First-principles data

## SrMgAl₃ [#119]
vdW-DF3-opt1 results
volume: 23 Å³ per atom

## hexagonal GaN
PET-OMat-S+D3(BJ) (machine-learned potential) results
volume: 12 Å³ per atom
experimental value: volume = 11.52 Å³/atom (diffraction)

## CO₂ [#136]
r2SCAN+D3(BJ) results
remark: doubtful: two programs disagree under rVV10
volume: 14 Å³ per atom
experimental value: CO2 (Pa-3): volume = 14.82 Å³/atom (150 K, diffraction)

## In4BAs2PSb2 [Cm]
DFT (PBEsol) results
volume: 26 Å³ per atom

## SrMg₂N₂ [#164], -1% (0001) biaxial strain
PET-OMAD-S+D3(BJ) (machine-learned potential) results
volume: 14 Å³ per atom

## ZrHf₂S₂Se₄ [#156]
r2SCAN+D3(BJ) results
volume: 24 Å³ per atom

## NbPd [#123]
TPSS results
volume: 16 Å³ per atom

## Mg2V2I3Br5 [Cm]
rVV10 results
remark: not the ground state
volume: 29 Å³ per atom

## TiIn [#123]
HSE06 hybrid DFT results
volume: 19 Å³ per atom

## MoN [#194], under 1.5 GPa pressure
HSE06 hybrid DFT results
volume: 10 Å³ per atom
experimental value: MoN (P63mc) at ambient pressure: volume = 10.01 Å³/atom (diffraction)

## Mg₄ZnS₂SeTe₂ [#8]
DFT (PBEsol) results
volume: 26 Å³ per atom

## Cd₅SSe₂Te₂ [#160]
PET-MAD-S 1.6 (machine-learned potential) results
volume: 24 Å³ per atom

## Nb₄CuGa [#97]
MACE-MPA-0 (machine-learned potential) results
volume: 17 Å³ per atom

## LiVOsSi [F-43m]
r2SCAN meta-GGA results
volume: 13 Å³ per atom

## Hf₂AgGa [#225]
AM05 results
volume: 18 Å³ per atom

## SrPbAlTaO₆ [#216]
SevenNet-l3i5 (machine-learned potential) results
volume: 12 Å³ per atom

## InGa2AlP2As2 [Cm]
r2SCAN+SOC results
volume: 23 Å³ per atom

## Co7Ag [Fm-3m]
DFT-LDA results
volume: 11 Å³ per atom

## KNaCu₂Se₂ [#164], -3% (0001) biaxial strain
PET-OMAD-S+D3(BJ) (machine-learned potential) results
volume: 19 Å³ per atom

## LaPdGa₂Si [#44]
vdW-DF3-opt2 results
volume: 19 Å³ per atom

## α-MgH₂, under 3 GPa pressure
r2SCAN meta-GGA results
volume: 9 Å³ per atom
experimental value: MgH2 (P42/mnm) at ambient pressure: volume = 10.27 Å³/atom (diffraction)

## In3Al2P3As2 [Imm2]
r2SCAN meta-GGA results
volume: 25 Å³ per atom

## Na3As-type Li₃P, under 6 GPa pressure
DFT (PBEsol) results
volume: 13 Å³ per atom
experimental value: Li3P (P63/mmc) at ambient pressure: volume = 14.63 Å³/atom (167 K, diffraction)

## Ga₄Al₄TeSe₇ [#156]
optPBE-vdW results
volume: 27 Å³ per atom

## CaCd3F8 [Pm-3m]
PET-OMAD-S (machine-learned potential) results
volume: 13 Å³ per atom

## Sc₂AlN₃ [#11]
DFT (PBEsol) results
volume: 10 Å³ per atom

## Sr₄PN₃ [#8]
HSE06 hybrid DFT results
volume: 25 Å³ per atom

## MgScCu [#107]
r2SCAN meta-GGA results
volume: 19 Å³ per atom

## Cs3SbTe3 [R3m]
B3PW91 results
volume: 51 Å³ per atom

## CaLaPdZn₂ [#5]
SG4 results
volume: 22 Å³ per atom

## InGa3AlN5 [R3m], -0.8% biaxial strain in the (0001) plane
HISS results
volume: 12 Å³ per atom

## CuIn₃N₂S₂ [#115]
LAK results
volume: 19 Å³ per atom